Calculated properties

Q: What does DFT (LDA) give for TiV2NbSe8 (Cmm2) (remark: doubtful: it includes the strain energy of another functional's geometry)?
A: The enthalpy of formation is -0.70 eV atom⁻¹.

Task: estimate the PBE+D3 result for strontium lanthanum gallate (SrLaGaO4) (I4mm) ((110)-plane biaxial strain: -0.75%).
Answer: strain energy per atom 1.427 meV/atom and direction-averaged in-plane stress σ_ip (positive for tension) -2.105 GPa

Q: What does DFT (LDA) give for ordered Ge0.25Si0.75C (P3m1) ((0001)-plane biaxial strain: -1.5%)?
A: The calculated band gap E_g is 1.83 eV.

Task: estimate the MACE-MPA-0 (machine-learned potential) result for HfGe3Si2N8 (Pm) (remark: without LO-TO splitting).
Answer: highest optical phonon frequency at Γ 860 1/cm

Q: What does PW91 give for A-type Lu2O3 (P-3m1) (+1.5% biaxial strain in the (0001) plane, other dimensions held)?
A: The calculated band gap E_g is 3.79 eV.
In the lab, unstrained Lu2O3 (Ia-3) shows a band gap of 5.5 eV.

Task: estimate the DFT-PBEsol result for ordered Mg0.4Hg0.6S (Imm2).
Answer: conduction-band effective mass 0.11 m0

Task: estimate the Stillinger-Weber (force field) result for ordered Cd0.5Hg0.5S (P-4m2).
Answer: c44 37.44 GPa, Poisson's ratio (Voigt–Reuss–Hill average) 0.286, longitudinal wave velocity of the polycrystalline aggregate 4.148 km s⁻¹, transverse elastic wave velocity in the polycrystal 2.272 km s⁻¹ and Debye temperature from elastic constants 258.0 K

Q: What does DFT-PBE give for layered hexagonal aluminum nitride (P6_3/mmc) (ε_[0001] = +1.2%, uniaxial)?
A: The V/N is 10.0 Å³/atom.
In the lab, unstrained AlN (P63mc) shows a volume of 10.43 Å³/atom (diffraction).